Calculated properties

MgAl2SiO6 (P-3m1), +3% biaxial strain in the (0001) plane by PBE+D3(BJ) → lattice parameter a 2.989 Å, unit cell dimension c 13.59 Å, calculated density 3.196 g/cm^3, ⟨dNN⟩ 1.824 Å, smallest first-neighbour distance of aluminum 1.698 Å, largest Al–ligand distance in the first coordination shell 1.825 Å
MgCd2SeTe2 (P3m1) by HSE06 → calculated direct band gap 1.328 eV
InGaSe3 (P63/mmc) by r2SCAN → K0 64 GPa
Sr2RuNbO6 (I4/m), -3% biaxial strain in the (001) plane by PBE → mean atomic volume 12.4 Å3/atom
TaSi4C5 (R3m), on the lattice of GeSi4C5 by LDA → DOS near EF (about ±0.2 eV) 0.270 states/eV per atom
Ga5AlN6 (Cm) by r2SCAN → directional harmonic mean hole mass ⟨1/mh*⟩⁻¹ 0.477 m₀
TaNb3O8 (Cmmm) by PBE → formation energy from the elements -2.57 eV atom⁻¹
Cu2PbO2 (C2/c) by SevenNet-0 (machine-learned potential) → formation energy from the elements -0.73 eV atom⁻¹
Eu2IrRhGe2 (Pmc21) by PBE+U → lattice parameter a 4.538 Å, lattice parameter b 7.247 Å, unit cell dimension c 7.504 Å
TiSn (P63/mmc) by MACE-MPA-0 (machine-learned potential) → wavenumber of the lowest-lying optical phonon at the Brillouin zone centre (negative if imaginary) 46.43 1/cm
ordered Sn0.5Ge0.2Si0.3 (R3m), +3% strain along the [0001] axis, no transverse cell relaxation by PBEsol+SOC → DOS near EF (about ±0.2 eV) 0.123 states/eV per atom
RhSi (P21/c) by SCAN → calculated band-gap energy 0.00 eV
TiSSe (P-3m1) by PBE+D3(BJ) → electronic DOS g(EF) 0.282 states/eV per atom
Hf3VS8 (P2/m), -2% uniaxial strain along [010] by PBE+D3(BJ) → largest V–ligand distance in the first coordination shell 2.429 Å, mean ε_trans 0.358 %
LaPd2As2 (I4/mmm) by PBEsol → calculated band-gap energy 0.00 eV; vs experiment: band gap = 0 eV (ThCr2Si2 type, collapsed tetragonal, a metal, no gap)
RuRhAl2 (Fm-3m) by r2SCAN → calculated band-gap energy 0.00 eV
ordered Ba0.5Sr0.5TiO3 (Amm2), (001) plane strained biaxially by +1.5% by PBE+U → calculated direct band gap 2.697 eV; vs experiment: Ba0.5Sr0.5TiO3 (alloy, Pm-3m): smallest direct gap = 3.96 eV (film, optical transmittance)
SiWO5 (I4mm) by PBEsol → formation energy from the elements -2.26 eV atom⁻¹
Rb2CdSeSO6 (R-3m), 0% unlike-species pairs, R-3m ordering by PBEsol → calculated density 4.514 g/cm^3, ⟨dNN⟩ 1.945 Å, lattice parameter a 5.653 Å, unit cell dimension c 39.11 Å
SiO2 (P212121), (100) plane strained biaxially by -1.5% by non-SCC DFTB (tight binding) → elastic strain energy 1.357 meV/atom, mean in-plane stress σ∥ (positive = tensile) -1.080 GPa
ordered PtS0.2Se1.2Te0.6 (P3m1), (0001) plane strained biaxially by -0.5% by rev-vdW-DF2 → calculated band-gap energy 0.00 eV
AuAlMn3O8 (Cm) by vdW-DF-cx → mean atomic volume 10.4 Å3/atom
ordered In0.25Ga0.75As0.75Sb0.25 (Cm) by r2SCAN → lattice parameter a 13.82 Å, lattice parameter b 4.172 Å, unit cell dimension c 7.233 Å, calculated density 5.418 g/cm^3, ⟨dNN⟩ 2.503 Å, β (conventional cell) 99.79 °
Ruddlesden-Popper Sr2SnO4 (I4/mmm), -1.5% biaxial strain in the (001) plane by PBE → lattice parameter a 4.058 Å, unit cell dimension c 12.78 Å, calculated density 5.648 g/cm^3, ⟨dNN⟩ 2.158 Å, smallest first-neighbour distance of oxygen 2.029 Å, largest O–ligand distance in the first coordination shell 2.100 Å; vs experiment: unstrained Sr2SnO4 (K2MgF4 type, I4/mmm): a = 4.037, c = 12.53 Å